First-principles data

Li2BaBi2 (space group I4/mmm); r2SCAN+rVV10; incompressibility: 30 GPa
Zr10Al3Sb3 (space group Fmm2); r2SCAN; incompressibility: 115 GPa
Cd3Al2Ge3O12 garnet; r2SCAN+rVV10; incompressibility: 167 GPa
Sc2Mg2Hf (space group I4/mmm); r2SCAN; incompressibility: 57 GPa
CuHgTe2 (space group I-42d); r2SCAN+rVV10; incompressibility: 53 GPa
C14 Laves phase Mg2Cu3Si; r2SCAN; incompressibility: 110 GPa
ScTi3N (space group Pmn21); r2SCAN; incompressibility: 114 GPa
hcp scandium; r2SCAN; incompressibility: 57 GPa; vs observed: bulk modulus 56.6 GPa (CRC Handbook value)
Cd2AlSbSe2 (space group P3m1); r2SCAN+rVV10; incompressibility: 55 GPa
SnAs3 (space group R-3m); r2SCAN; incompressibility: 43 GPa
SrMg2Cd9 (space group I41/amd); r2SCAN; incompressibility: 50 GPa
Ca3Ni4Ge4N3 (space group I4/mmm); r2SCAN; incompressibility: 120 GPa